Computed values

When Cr7V in I4/mmm (at 4 GPa) is calculated with DFT (PBEsol), the density of states within about 0.2 eV of the Fermi level is 0.592 states/eV per atom.
When PtMnO2 in R-3m (on the lattice of PtCoO2) is calculated with DFT (PBEsol), the density of states within about 0.2 eV of the Fermi level is 0.464 states/eV per atom, the spin polarisation near the Fermi level is -73.02 % and the largest spin moment on one atom is 1.983 μB.
When BaCu3Si in P4/nmm is calculated with DFT-LDA, the density of states within about 0.2 eV of the Fermi level is 0.520 states/eV per atom.
We ran MS1 on PdPt5Ta4 in P4/mmm and found that its density of states within about 0.2 eV of the Fermi level is 0.643 states/eV per atom.
As measured, unstrained FeGe (B35-type hexagonal kagome (CoSn type), P6/mmm) has an ordered moment of 1.5 μB (single crystal, for Fe, neutron scattering). We ran DFT (PBEsol) on B35 FeGe (-1.5% uniaxial strain along [0001]) and found that its density of states within about 0.2 eV of the Fermi level is 0.850 states/eV per atom, its spin polarisation near the Fermi level is -59.96 %, its largest spin moment on one atom is 1.305 μB, its energy relative to the unstrained cell is 2.809 meV/atom and its uniaxial stress, positive in tension is -3.883 GPa.
When Cd3Ir4Si in I4/mmm is calculated with WC, the density of states within about 0.2 eV of the Fermi level is 0.371 states/eV per atom.
When Au2InPd in P3m1 (-2.25% uniaxial strain along [11-20], other dimensions held) is calculated with DFT (PBEsol), the density of states within about 0.2 eV of the Fermi level is 0.343 states/eV per atom, the mean Fermi velocity is 7.667 10⁵ m/s, the energy relative to the unstrained cell is 3.688 meV/atom and the uniaxial stress, positive in tension is -3.016 GPa.
When InLa2O2 in I4/mmm (-1.6% biaxial strain in the (001) plane) is calculated with DFT-LDA, the density of states within about 0.2 eV of the Fermi level is 0.825 states/eV per atom.
We ran SCAN+rVV10 on YIn2AlAs4 in I4/mmm and found that its density of states within about 0.2 eV of the Fermi level is 0.340 states/eV per atom.
When InPd2Zn in Fm-3m is calculated with WC, the density of states within about 0.2 eV of the Fermi level is 0.369 states/eV per atom, the mean Fermi velocity is 9.632 10⁵ m/s, the shear modulus (Hill average) is 27.07 GPa, the Young's modulus (Hill average) is 76.71 GPa, the elastic constant C11 is 161.0 GPa and the elastic constant C12 is 150.6 GPa.
We ran r2SCAN meta-GGA on NiCu3Al3 in R3m and found that its density of states within about 0.2 eV of the Fermi level is 0.315 states/eV per atom.
Experimentally, NbC (B1, Fm-3m) has a shear modulus of 188 GPa (300 K). Experimentally, NbC (Fm-3m) has a Young's modulus of 580 GPa and a Poisson's ratio of 0.22 (experiment of Brown et al. 1966). When NbC in P-6m2 is calculated with HSE06 hybrid DFT, the density of states within about 0.2 eV of the Fermi level is 0.653 states/eV per atom, the mean Fermi velocity is 4.316 10⁵ m/s, the shear modulus (Hill average) is 106.5 GPa, the Young's modulus (Hill average) is 285.3 GPa, the energy relative to the rocksalt structure is 480.6 meV/atom and the Poisson's ratio (Hill average) is 0.339.
When C3Ta2Ti2W2 in C2/m is calculated with rSCAN (remark: doubtful), the density of states within about 0.2 eV of the Fermi level is 0.260 states/eV per atom.
We ran r2SCAN+rVV10 on Ta2GaC MAX phase in P63/mmc (+2.25% uniaxial strain along [1-100]) and found that its density of states within about 0.2 eV of the Fermi level is 0.384 states/eV per atom.
We ran mBEEF on GeVW in P4/nmm and found that its density of states within about 0.2 eV of the Fermi level is 0.737 states/eV per atom.
We ran AM05 on Ag3CuRu2 in Amm2 and found that its density of states within about 0.2 eV of the Fermi level is 1.180 states/eV per atom, its spin polarisation near the Fermi level is -16.72 % and its largest spin moment on one atom is 0.335 μB.
We ran r2SCAN meta-GGA on RuRh8 in I4/mmm (+2% biaxial strain in the (001) plane, other dimensions held) and found that its density of states within about 0.2 eV of the Fermi level is 1.143 states/eV per atom, its energy relative to the unstrained cell is 20.43 meV/atom and its mean in-plane stress, positive in tension is 11.65 GPa.
We ran SCAN+rVV10 on AgAlInSc in Pmmm (on the lattice of MgScInAl) and found that its density of states within about 0.2 eV of the Fermi level is 0.523 states/eV per atom and its mean Fermi velocity is 6.449 10⁵ m/s.
We ran HISS on Co4Si5Ta in P4/mmm (on the lattice of TaCo4Al5) and found that its density of states within about 0.2 eV of the Fermi level is 0.194 states/eV per atom, its spin polarisation near the Fermi level is 38.81 % and its largest spin moment on one atom is 1.215 μB.
We ran SOGGA on NbSeSi in P4/nmm and found that its density of states within about 0.2 eV of the Fermi level is 0.450 states/eV per atom.
When Au3Zr in Pmmn (-3% biaxial strain in the (010) plane) is calculated with OFR2, the density of states within about 0.2 eV of the Fermi level is 0.488 states/eV per atom.
We ran GAM on LuFeSi in P4/nmm and found that its density of states within about 0.2 eV of the Fermi level is 0.915 states/eV per atom.
When GaHfRh6 in P4/mmm is calculated with HSE06 hybrid DFT, the density of states within about 0.2 eV of the Fermi level is 0.407 states/eV per atom.
When CMoSiTi in R3m (at 3 GPa) is calculated with TPSS, the density of states within about 0.2 eV of the Fermi level is 0.767 states/eV per atom and the mean Fermi velocity is 3.450 10⁵ m/s.
When NbCo2NiSi5 in P3m1 is calculated with DFT (PBEsol), the density of states within about 0.2 eV of the Fermi level is 0.240 states/eV per atom.
When AlPd2Y in P6_3/mmc (+2% biaxial strain in the (0001) plane, other dimensions held) is calculated with vdW-DF2, the density of states within about 0.2 eV of the Fermi level is 0.547 states/eV per atom.
When IrPt2AgAl4 in Pmmm is calculated with HSE06 hybrid DFT, the density of states within about 0.2 eV of the Fermi level is 0.265 states/eV per atom.
When Au2CuIn in I4/mmm is calculated with r2SCAN meta-GGA, the density of states within about 0.2 eV of the Fermi level is 0.267 states/eV per atom, the mean Fermi velocity is 13.77 10⁵ m/s and the energy relative to the Pmmn structure is 15.76 meV/atom.
When rock salt SbY in Fm-3m is calculated with WC, the density of states within about 0.2 eV of the Fermi level is 0.147 states/eV per atom, the shear modulus (Hill average) is 38.17 GPa, the Young's modulus (Hill average) is 96.08 GPa, the elastic constant C11 is 164.3 GPa, the elastic constant C12 is 17.39 GPa and the elastic constant C44 is 23.84 GPa.
In the lab, Fe3Ga (Fm-3m) shows an ordered moment of 2.18 μB (for Fe, 298 K, site D). When Fe3Ga in Pm-3n is calculated with PBEsol+SOC, the density of states within about 0.2 eV of the Fermi level is 0.591 states/eV per atom, the largest spin moment on one atom is 2.289 μB and the largest orbital moment on one atom, in size is 0.066 μB.
We ran HSE12s on FePPd in P4/nmm and found that its density of states within about 0.2 eV of the Fermi level is 0.316 states/eV per atom, its spin polarisation near the Fermi level is 25.64 % and its largest spin moment on one atom is 2.589 μB.
We ran WC on Rh3IrAl4 in P4/mmm (at 2.5 GPa) and found that its density of states within about 0.2 eV of the Fermi level is 0.295 states/eV per atom.